- Ir₃RhO₈ (Cmmm, orthorhombic), -1% biaxial strain in the (001) plane: DFT (LDA) average volume per atom 10.2 Å³ per atom
- LaCN₂Cl (P2₁/m, monoclinic), +3% biaxial strain in the (001) plane: PET-OMAD-S (machine-learned potential) average volume per atom 16.5 Å³ per atom [experimental value: unstrained LaCN2Cl (P21/m): volume 15.92 Å³/atom (diffraction)]
- ordered Sn₀.₅Ge₀.₅Te (Pmn2₁, orthorhombic), at 2 GPa: rev-vdW-DF2 average volume per atom 28.1 Å³ per atom
- ordered Sc₀.₅Ga₀.₅N (P3m1, trigonal), at 5 GPa: PET-OMat-S (machine-learned potential) average volume per atom 12.8 Å³ per atom